Computed values

With DFT (r2SCAN), we obtain for the Ta-Co-Al compound TaCo4Al5 (space group P4/mmm) (+1% biaxial strain in the (001) plane, other dimensions held) a ⟨dNN⟩ of 2.502 Å, a smallest first-neighbour distance of aluminum of 2.460 Å and a longest Al bond length in the first coordination shell of 2.469 Å.

Calculations on CuPN2 (space group I-42d) (-0.8% uniaxial strain along [001]) with hybrid DFT (HSE06) yield a calculated band-gap energy of 3.35 eV.

With CHGNet 0.3.0 (machine-learned potential), we obtain for Nb3V3Ge2Si (space group P-62m) a mean atomic volume of 15.4 A^3/atom.

Calculations on strontium tungsten selenide (SrW2Se6) (space group C2/m) with hybrid DFT (HSE06) yield a strong-absorption edge at α = 10 × 10⁴ cm⁻¹ of 1.276 eV, a 589 nm reflectivity of 32.24 %, a refractive index n (λ = 589 nm) of 3.100, an extinction coefficient at 589 nm of 1.221, a refractive index n (λ = 193 nm) of 1.758 and an extinction coefficient at 193 nm of 1.862.

Calculations on CdSbSe2Cl (space group C2/m) with hybrid DFT (HSE06) yield a calculated minimum vertical band gap of 1.859 eV, an isotropic shear modulus μ (Hill approximation) of 14.11 GPa, a modulus of elasticity (Hill average) of 35.10 GPa, a Hill-averaged Poisson ratio of 0.244, an isotropic aggregate VP of 2.843 km s⁻¹ and a polycrystalline transverse sound velocity of 1.655 km s⁻¹.

With DFT (r2SCAN), we obtain for ordered ScAs0.5Sb0.5 (space group Imma) a heat of formation of -1.33 eV/atom.

Calculations on Ga2SeS (space group R3m) with DFT (LDA) yield a mean atomic volume of 22.1 A^3/atom.

Calculations on the Mn-Fe-V-Al compound Mn3FeV2Al2 (space group Fmmm) with MACE-MPA-0 (machine-learned potential) yield a bulk modulus of 178 GPa.

With DFT (PBEsol), we obtain for lead osmium fluoride (PbOsF6) (space group R-3) a D_calc of 7.971 g/cm3, a ⟨dNN⟩ of 2.040 Å, an a of 7.215 Å and an average distance from the Pb site to its 12 nearest neighbors of 2.735 Å.

Calculations on the Zr-Ir-Cu-Al compound ZrIrCuAl (space group P42/mmc) with DFT (r2SCAN) yield a 589 nm reflectivity of 56.80 %, a refractive index n (λ = 589 nm) of 3.244, an extinction coefficient at 589 nm of 3.467, a refractive index n (λ = 193 nm) of 1.776 and an extinction coefficient at 193 nm of 2.567.

With DFT (r2SCAN), we obtain for sodium lead iodide (Na2PbI4) (space group Imma) (Imma order with 62% unlike pairs) a heat of formation of -1.26 eV/atom.

With hybrid DFT (HSE06), we obtain for the Cu-Ni-Sn compound CuNi3Sn3 (space group Cm) (on the lattice of AuNi3Sn3) a D(E) averaged from about 0.2 eV below to about 0.2 eV above EF of 0.347 states/eV per atom.

Calculations on Cd2AsN3 (space group Cmc21) with DD-r²SCANH yield a calculated band-gap energy of 1.66 eV.

Calculations on AgNi2InSb (space group P3m1) with DFT (r2SCAN) yield a calculated band-gap energy of 0.00 eV.

Calculations on Hg5ZnSe5Te (space group Pmm2) with WC (remark: doubtful: it includes the strain energy of another functional's geometry) yield a heat of formation of -0.25 eV/atom.

With DFT (r2SCAN), we obtain for the Hf-Ir-Cu-In compound HfIrCuIn (space group F-43m) a D(E) averaged from about 0.2 eV below to about 0.2 eV above EF of 0.555 states/eV per atom, an average band velocity magnitude at EF of 4.757 10⁵ m/s, an isotropic shear modulus μ (Hill approximation) of 46.08 GPa, a modulus of elasticity (Hill average) of 127.1 GPa, a C11 of 201.9 GPa and a C12 of 162.6 GPa.

With DFT (r2SCAN), we obtain for platinum copper silicide (Pt5CuSi) (space group P4/mmm) (on the lattice of Pt5AgSi) a D(E) averaged from about 0.2 eV below to about 0.2 eV above EF of 0.749 states/eV per atom, an isotropic shear modulus μ (Hill approximation) of 61.79 GPa, a modulus of elasticity (Hill average) of 166.6 GPa, a C11 of 254.8 GPa, a C12 of 169.5 GPa and a C13 of 140.7 GPa.

With vdW-DF-cx, we obtain for CrGeAl2 (space group I4/mmm) (remark: doubtful: it includes the strain energy of another functional's geometry) a heat of formation of 0.00 eV/atom.

With DFT (r2SCAN), we obtain for the Ca-Ir-Al compound CaIr2Al7 (space group I4/mmm) a heat of formation of -0.58 eV/atom.

Calculations on M-type lutetium tantalate (space group C2/c) with PET-OMat-S (machine-learned potential) yield a mean atomic volume of 12.0 A^3/atom. In the lab, LuTaO4 (P2/c) shows a volume of 11.92 Å³/atom (diffraction).

With rev-vdW-DF2, we obtain for titanium vanadium molybdenum telluride (Ti2VMoTe8) (space group Pmm2) a D(E) averaged from about 0.4 eV below to about 0.4 eV above EF of 0.645 states/eV per atom, a spin polarization near the Fermi level of -7.12 % and a largest local magnetic moment (spin contribution) of 0.606 μB.

Calculations on C9H7P3 (space group P-1) (+1% biaxial strain in the (001) plane) with r²SCAN+D3(BJ) yield a mean atomic volume of 13.2 A^3/atom.

With HSEsol, we obtain for ordered Ta1.75Nb0.25C (space group Pm) a mean atomic volume of 13.5 A^3/atom.

Calculations on TaGe2 (space group Pnma) with DFT (PBEsol) yield a Debye characteristic temperature from elastic data of 394.3 K.